- Nb3 S10 V1 (space group Pm, No. 6): HISS me* 0.89 m_e
- U2RuGa8 (space group P4/mmm), +2.4% uniaxial strain along [001]: DFT (PBEsol) (remark: not the ground state; doubtful) total magnetic moment per atom 0.33 μB/atom
- C1 Sn5 (space group Fmmm, No. 69): SG4 (remark: doubtful: it includes the strain energy of another functional's geometry) ΔHf 0.69 eV/atom
- Ag8 Sn3 (space group C2/m, No. 12): DFT (r2SCAN) compression modulus 85 GPa
- Cu2 S4 Sn1 Zn1 (space group Aem2, No. 39): PET-OMat-S (machine-learned potential) mean atomic volume 20.6 Å³/atom; vs measured: Cu2 S4 Sn1 Zn1 (I-4): volume = 20.02 Å³/atom (293 K, diffraction)
- cubic Laves phase ScIr2: CHGNet 0.3.0 (machine-learned potential) compression modulus 227 GPa
- Pd2 Pt1 V3 (space group P4/mmm, No. 123), ε_[110] = +0.8%, uniaxial: TPSS theoretical band gap 0.00 eV
- ordered SbGaS0.5Se2.5 (space group Cm, No. 8), ε_[001] = -1.5%, uniaxial: HSE06+D3 theoretical Eg (direct) 1.065 eV, ΔE vs. the undeformed cell 1.169 meV/atom, uniaxial stress (+ tensile, − compressive) -0.934 GPa
- Hf2CrZn (space group P4/mmm), on the lattice of Ti2CrZn: DFT (PBEsol) θD from the mean sound velocity 316.8 K
- Mg3RuPd2InGe2 (space group Amm2): hybrid DFT (HSE06) ΔHf -0.52 eV/atom
- A15 V3Au, +0.75% equibiaxial strain in (111): DFT (r2SCAN) a 4.855 Å, calculated density 10.15 g/cc, mean distance to the closest neighbouring atom 2.498 Å, minimum distance from V to its nearest neighbors 2.427 Å, maximum first-shell V–neighbour separation r_max 3.006 Å, strain component in the direction normal to (111) -0.882 %; vs measured: unstrained V3Au (A15, Pm-3n): a = 4.883 Å
- Si3GeC2 (space group Cmc21), -0.5% uniaxial strain along [100]: hybrid DFT (HSE06) maximum first-shell C–neighbour separation r_max 1.943 Å, avg. transverse strain εT 0.077 %
- Al1 Nb1 O6 Sr2 (space group C2/m, No. 12): DFT (r2SCAN) (remark: doubtful: it includes the strain energy of another functional's geometry) ΔHf -3.29 eV/atom
- K5H4Cl (space group R-3m): PET-MAD-S 1.6 (machine-learned potential) ΔHf -0.67 eV/atom
- Al4 Co2 Ni3 Pt3 (space group Pm, No. 6), pressure: 5 GPa: DFT (r2SCAN) mean atomic volume 12.5 Å³/atom
- Be1 Ga2 Te4 (space group I-4, No. 82), +2% equibiaxial strain in (001): PBEsol+D3(BJ) theoretical band gap 1.00 eV
- Fe1 La1 Si3 (space group I4mm, No. 107), ε_[110] = -1.5%, uniaxial: DFT (r2SCAN) a 4.139 Å, lattice constant c 9.801 Å, calculated density 5.519 g/cc, mean distance to the closest neighbouring atom 2.412 Å, minimum distance from Fe to its nearest neighbors 2.256 Å, maximum first-shell Fe–neighbour separation r_max 2.280 Å
- B1 Fe5 Ge2 (space group I4/mcm, No. 140): DFT (r2SCAN) compression modulus 139 GPa
- Rh3 Ti1 (space group P6_3/mmc, No. 194): TM electronic density of states near the Fermi level (within about 0.2 eV) 0.838 states/eV per atom
- Pd3Bi2Se2 (space group C2/m), +1.5% uniaxial strain along [001]: DFT (PBEsol) electronic density of states near the Fermi level (within about 0.4 eV) 0.343 states/eV per atom, ΔE vs. the undeformed cell 0.572 meV/atom, uniaxial stress (+ tensile, − compressive) 0.654 GPa
- ordered ZrS0.4Se0.8Te0.8 (space group P3m1, No. 156), same cell size and shape as Pt5S2Se4Te4: HSE06+D3(BJ) electronic density of states near the Fermi level (within about 0.4 eV) 0.185 states/eV per atom
- Cr3 Cu2 Nb1 S8 (space group R-3m, No. 166): SevenNet-0 (machine-learned potential) mean atomic volume 17.7 Å³/atom
- K2PbMnV2O8 (space group P-3m1), on the lattice of K2BaMnV2O8: hybrid DFT (HSE06) total magnetic moment per atom 0.36 μB/atom
- As1 Rh1 Zr1 (space group P4/nmm, No. 129): HISS mean atomic volume 19.6 Å³/atom
- MnOs6Al5 (space group Cmmm), on the lattice of MnFe6Al5: SCAN+rVV10 total magnetic moment per atom 0.18 μB/atom
- Ag1 In2 Na1 Te4 (space group I-42m, No. 121), same cell size and shape as AgCuIn2Te4: DFT (r2SCAN) theoretical Eg (direct) 0.827 eV
- ordered Ba0.25Ca0.75Te (space group Cmmm, No. 65): mBJ directional harmonic mean hole mass ⟨1/mh*⟩⁻¹ 0.423 m_e
- Cr2 Mo1 S2 Se4 (space group P3m1, No. 156): DFT (r2SCAN) (remark: doubtful: it includes the strain energy of another functional's geometry) ΔHf -0.60 eV/atom
- Cr1 F6 Ga1 In1 (space group C2, No. 5): rMS-RPBEl (remark: doubtful) me* 2.36 m_e
- Cl4 Ga1 Hg1 (space group P-1, No. 2), ε_[100] = +1.2%, uniaxial: rev-vdW-DF2 theoretical Eg (direct) 2.703 eV
- delafossite AgGaO2 (space group R-3m, No. 166), ε_[0001] = +0.8%, uniaxial: hybrid DFT (HSE06) theoretical band gap 1.99 eV; vs measured: unstrained AgGaO2 (R-3m): optical gap = 2.38 eV (optical onset)
- 4H-ZnS (space group P6_3mc, No. 186), -0.5% equibiaxial strain in (11-20): GW (G0W0@r2SCAN) strong-absorption onset (α = 10 μm⁻¹) 4.830 eV, 589 nm reflectivity 16.09 %, index of refraction n for 589 nm light 2.340, Im(ñ) at 589 nm 0.000, index of refraction n for 193 nm light 3.147, Im(ñ) at 193 nm 1.211; vs measured: unstrained ZnS (F-43m): refractive index = 2.26 (infrared ATR crystal)